First-principles data

[r2SCAN] CuIrAl10 intermetallic (Pmmm), superlattice with 2/2 periodicity: crystallographic density Dx = 4.808 g/cc, mean NN distance = 2.688 angstrom, a-axis length = 2.831 angstrom, length of lattice vector b = 11.24 angstrom, cell parameter along the c axis = 11.41 angstrom, mean separation ⟨d⟩ between iridium and its 12 closest neighbors = 2.674 angstrom
[MS0] post-perovskite magnesium metagermanate: median optical transition energy E_med = 11.39 eV
[LDA] InSb2Se, sheet, two layers, parallel, Sb over Se (remark: doubtful): work function Φ = 5.31 eV
[PBEsol] cesium thulium oxide CsTmO2 (R-3m): density of states within about 0.4 eV of the Fermi energy = 1.407 states/eV per atom, spin polarisation of the electronic states near the Fermi level = -99.73 %, highest spin moment of any atom = 1.770 μ_B
[PBEsol] TiVB2 (Amm2), 3 + 3 superlattice: enthalpy of formation = -0.86 eV/atom
[PBEsol+SOC] Hf2TaNbMn4 (P4/mmm), 1 + 1 superlattice: density of states within about 0.4 eV of the Fermi energy = 0.870 states/eV per atom, highest spin moment of any atom = 0.363 μ_B, maximum absolute m_orb over all atomic sites = 0.010 μ_B
[PBEsol] LaCl2I (P2_1/m): ΘD (elastic) = 203.0 K
[r2SCAN] rubidium lanthanum sulfide RbLaS2 (R-3m): conduction-band effective mass = 0.67 m_0
[PBEsol] Cu4TiGeSe3S3 (Cm), superlattice with 2/2 periodicity (remark: doubtful: the gap is so narrow that the bands may be crossed or inverted): calculated Eg = 0.14 eV
[r2SCAN] SrCaAg2AsP (P3m1), 1 + 1 superlattice: conduction-band effective mass = 0.04 m_0
[MACE-MPA-0 (machine-learned potential)] strontium calcium silver antimonide Sr3CaAg2Sb2 (P-4m2): V/N = 30.7 Å³/atom
[PBEsol] MnAsTe2 (P-3m1), superlattice with 3/3 periodicity: crystallographic density Dx = 6.837 g/cc, mean NN distance = 2.808 angstrom, a-axis length = 3.953 angstrom, cell parameter along the c axis = 20.73 angstrom, mean separation ⟨d⟩ between arsenic and its 6 closest neighbors = 2.947 angstrom, mean separation ⟨d⟩ between manganese and its 6 closest neighbors = 2.784 angstrom
[r2SCAN] Mg2LiY (P4/mmm), 4 + 4 superlattice: density of states within about 0.4 eV of the Fermi energy = 0.683 states/eV per atom
[MS1] CdZr3 intermetallic (I4/mmm) (remark: doubtful: it includes the strain energy of another functional's geometry): enthalpy of formation = -0.12 eV/atom
[PBEsol] Zr2SnPt intermetallic (Amm2), superlattice with 1/1 periodicity: B0 = 133 GPa
[r2SCAN] barium copper gold arsenide Ba4CuAuAs2 (P4/mmm), superlattice with 1/1 periodicity: conduction-band effective mass = 0.17 m_0
[LDA] tin lead oxide SnPbO2 (Pm), superlattice with 3/3 periodicity: calculated Eg = 1.46 eV
[SG4] Ti2GaC (R3m) (remark: doubtful: it includes the strain energy of another functional's geometry): enthalpy of formation = -0.81 eV/atom
[HSE06] MgCoNiIn intermetallic (F-43m): calculated Eg = 0.00 eV
[LDA] nickel monoboride (Cmcm): V/N = 7.7 Å³/atom [measured: volume 8.02 Å³/atom (diffraction)]
[r2SCAN] FeCo2Ga intermetallic (Fm-3m): density of states within about 0.4 eV of the Fermi energy = 0.455 states/eV per atom, spin polarisation of the electronic states near the Fermi level = -18.43 %, highest spin moment of any atom = 2.914 μ_B
[PET-MAD-S 1.6 (machine-learned potential)] Hf3Zr3GeBi2 (P-6), 1 + 1 superlattice: V/N = 22.6 Å³/atom
[HSE06] AgHfZrPd intermetallic (P4mm): calculated Eg = 0.00 eV
[PET-OMAD-S (machine-learned potential)] Nb3V3Ru2 intermetallic (C2/m), superlattice with 2/2 periodicity: B0 = 204 GPa
[PBEsol] Sc4CuAuZnAl (P3m1), superlattice with 3/3 periodicity: V/N = 18.2 Å³/atom
[rev-vdW-DF2] WSTe, ultrathin sheet, two monolayers stacked with a 180° twist, sulfur above tellurium (remark: doubtful): electron affinity = 3.27 eV
[PBEsol] Li2Au2Ni (Pmmn), 2 + 2 superlattice: crystallographic density Dx = 10.99 g/cc, mean NN distance = 2.564 angstrom, a-axis length = 2.677 angstrom, length of lattice vector b = 20.15 angstrom, cell parameter along the c axis = 5.226 angstrom, mean separation ⟨d⟩ between gold and its 12 closest neighbors = 2.752 angstrom
[r²SCAN+D3(BJ)] indium aluminum selenide InAlSe3 (R3m): V/N = 25.3 Å³/atom
[rSCAN] NbIr3 intermetallic (P6_3/mmc): density of states within about 0.4 eV of the Fermi energy = 0.397 states/eV per atom
[N12-SX] HfSeTe (P-3m1): calculated Eg = 0.25 eV
[r2SCAN] La2AgAuO4 (P-1), 1 + 1 superlattice: enthalpy of formation = -2.42 eV/atom
[HSE06] potassium tantalum niobium oxide K2TaNbO6 (R3m), superlattice with 1/1 periodicity: V/N = 12.8 Å³/atom